How well do first-principles methods describe C10H8FNO2S (P-1)?

Volume. Calculations give 10.17 Å³/atom with r2SCAN+D3(BJ), 10.33 Å³/atom with SevenNet-0+D3(BJ) (machine-learned potential), 10.38 Å³/atom with HSE06+D3, 10.21 Å³/atom with rVV10 and 10.05 Å³/atom with r2SCAN+rVV10. In the lab it is 10.51 Å³/atom (113 K, diffraction).